| Compound | Symmetry | Case | Method | Result | observed |
|---|---|---|---|---|---|
| tetragonal KNa2BN2 | I4/mmm, No. 139 | - | SCAN | theoretical smallest direct gap 2.724 eV | - |
| cristobalite-type GeO2 | P4_12_12, No. 92 | +2.25% [100] uniaxial strain | HSE06 | theoretical smallest direct gap 5.523 eV | unstrained GeO2 (rutile, P42/mnm): band gap 4.6 eV (single crystal, spectroscopic ellipsometry) |
| orthorhombic BaScCuSe3 | Cmcm, No. 63 | - | TASK | theoretical smallest direct gap 1.505 eV | - |
| In3Ga2P2Sb3 | R3m | - | HSE03+SOC | theoretical smallest direct gap 0.201 eV | - |
| tetragonal Ag2AlBSe4 | I-4, No. 82 | - | WC | theoretical smallest direct gap 1.219 eV | - |
| monoclinic Mg2Cd3SeS4 | Cm, No. 8 | - | optPBE-vdW | theoretical smallest direct gap 1.629 eV | - |
| hexagonal ordered In0.25Al0.75Te | P6_3mc, No. 186 | - | HSE06+D3(BJ) | theoretical smallest direct gap 2.068 eV; hole mass (harmonic mean over directions) 0.305 m_e; shear modulus (Hill average) 19.36 GPa; Young's modulus (Hill average) 47.94 GPa; elastic constant C11 75.64 GPa; elastic constant C12 21.85 GPa | - |
| Rb2InGaH4 | Amm2 | on the lattice of K2InGaH4 | r2SCAN+D4 | theoretical smallest direct gap 1.402 eV | - |
| rhombohedral La2Sc2InN5 | R3m, No. 160 | using the Y2Sc2InN5 cell parameters | HISS | theoretical smallest direct gap 1.474 eV | - |
| trigonal Sc2AlN3 | P-3m1, No. 164 | -1.5% (0001) biaxial strain, out-of-plane dimension fixed | evGW0@PBEsol | theoretical smallest direct gap 3.031 eV | - |
| monoclinic Ba4SrAu2S7O | Cm, No. 8 | - | BLYP | theoretical smallest direct gap 0.381 eV | - |
| hexagonal BaBr2 | P-62m, No. 189 | - | r2SCAN | theoretical smallest direct gap 4.355 eV | - |